First-principles data

zincblende GaAs, [111] axis strained uniaxially by -4.5%
functional: revPBE
remark: without LO-TO splitting
top zone-centre optical mode: 269 cm^-1
experimental value: unstrained GaAs (F-43m): highest zone-centre phonon = 269.1 cm⁻¹ (polycrystal, 295 K, micro-Raman)

HfSiC2 (space group P63mc)
functional: PBE
remark: without LO-TO splitting
top zone-centre optical mode: 799 cm^-1

cubic CaF2 (space group Fm-3m)
functional: PBE
remark: without LO-TO splitting
top zone-centre optical mode: 306 cm^-1
experimental value: highest zone-centre phonon = 320 cm⁻¹ (fluorite, Raman spectroscopy)

trigonal SnCdSeTe (space group P3m1)
functional: PET-OMAD-S (machine-learned potential)
remark: without LO-TO splitting
top zone-centre optical mode: 148 cm^-1

trigonal SnCuAg2 (space group P3m1)
functional: PET-OMat-S (machine-learned potential)
remark: without LO-TO splitting
top zone-centre optical mode: 180 cm^-1

ScBa2Cu3O7 (space group Pmmm)
functional: MACE-MPA-0 (machine-learned potential)
remark: without LO-TO splitting
top zone-centre optical mode: 617 cm^-1

Si2N2O (space group Cmc21), -2.4% uniaxial strain along [010]
functional: PBE
remark: without LO-TO splitting
top zone-centre optical mode: 1035 cm^-1

Sn2SSe (space group Pmn21), at 2 GPa
functional: rVV10
remark: without LO-TO splitting
top zone-centre optical mode: 243 cm^-1

rhombohedral B2NP (space group R3m), (0001) plane strained biaxially by -2%
functional: PET-MAD-S 1.6 (machine-learned potential)
remark: without LO-TO splitting
top zone-centre optical mode: 1012 cm^-1

hexagonal Ta3SeI7 (space group P63mc), external pressure of 2 GPa
functional: PET-MAD-S 1.6+D3(BJ) (machine-learned potential)
remark: without LO-TO splitting
top zone-centre optical mode: 286 cm^-1

trigonal Mg3S2Se (space group P-3m1), (11-20) plane strained biaxially by +2%
functional: LDA
remark: without LO-TO splitting
top zone-centre optical mode: 363 cm^-1

H2CdO2 (space group P-3m1), -1.5% uniaxial strain along [0001]
functional: PBE+D3(BJ)
remark: without LO-TO splitting
top zone-centre optical mode: 3683 cm^-1
experimental value: unstrained H2CdO2 (P-3m1): highest zone-centre phonon = 3607 cm⁻¹ (powder, infrared absorption)

tetragonal TiBaO3, external pressure of 4 GPa
functional: rigid-ion Morse (force field)
remark: doubtful; without LO-TO splitting
top zone-centre optical mode: 664 cm^-1
experimental value: TiBaO3 (P4mm) at ambient pressure: highest zone-centre phonon = 515 cm⁻¹ (single crystal, Raman)

PbCd3Se2Te2 (space group Pm)
functional: SevenNet-l3i5 (machine-learned potential)
remark: without LO-TO splitting
top zone-centre optical mode: 164 cm^-1

Na3BS3 (space group C2/c), +3% shear strain between [001] and [010]
functional: PBEsol
remark: without LO-TO splitting
top zone-centre optical mode: 797 cm^-1

monoclinic Al3Ga3Sb2N4 (space group Cm)
functional: PET-OMat-S (machine-learned potential)
remark: without LO-TO splitting
top zone-centre optical mode: 627 cm^-1